Task: estimate the GLLB-SC result for half-Heusler TaFeSb (F-43m) (+1% biaxial strain in the (001) plane, other dimensions held).
Answer: calculated min. direct gap 2.366 eV

Q: What does r2SCAN meta-GGA give for the niobium titanium tungsten sulfide Nb₂TiWS₈ (No. 8)?
A: The density of states within about 0.4 eV of the Fermi energy is 0.339 states/eV per atom.

Q: What does optB86b-vdW give for TiGe₂TaO₆ (No. 225) (external pressure of 8 GPa)?
A: The density of states within about 0.2 eV of the Fermi energy is 0.423 states/eV per atom.

Task: estimate the GGA-PBE result for L12 NiPt₃ (No. 221) (biaxial ε_∥ = -3.6%, (110) plane).
Answer: atomic volume 14.2 Å^3/atom

Q: What does SevenNet-0 (machine-learned potential) give for the Li-Hf compound LiHf₅ (No. 189)?
A: The bulk modulus B is 93 GPa.

Task: estimate the r2SCAN meta-GGA result for the tin zinc selenide Sn₄ZnSe₅ (No. 139) (external pressure of 1 GPa).
Answer: calculated E_gap 0.00 eV

Q: What does vdW-DF-cx give for the cobalt chloride CoCl₂ (No. 164)?
A: The lowest zone-centre optic mode frequency (negative when imaginary) is 167.0 cm⁻¹.

Task: estimate the DFT-LDA result for paraelectric LiNbO₃.
Answer: atomic volume 10.3 Å^3/atom
In the lab, it shows a volume of 10.29 Å³/atom (diffraction).

Task: estimate the PET-OMat-S (machine-learned potential) result for the Co-Ni-Fe compound CoNi₂Fe₂ (No. 160).
Answer: atomic volume 11.1 Å^3/atom

Task: estimate the GGA-PBE result for the Cr-Fe compound CrFe₃ (No. 12).
Answer: magnetic moment 0.00 μB per atom

Q: What does r2SCAN meta-GGA give for chalcopyrite ZnSiP2 (I-42d)?
A: The electron band mass is 0.35 mₑ.
When it is measured, the electron mass is 0.11 m_e (300 K, Hall effect).

Q: What does SevenNet-0 (machine-learned potential) give for In₈P₃As₂Sb₃ (No. 6)?
A: The isotropic shear modulus μ (Hill approximation) is 13.72 GPa, the VRH-averaged elastic modulus E is 37.00 GPa, the VRH Poisson's ratio is 0.348, the empirical Vickers hardness estimate is 2.072 GPa, the speed of sound (longitudinal, polycrystalline) is 3.386 km/s and the transverse acoustic velocity v_T in polycrystalline form is 1.634 km/s.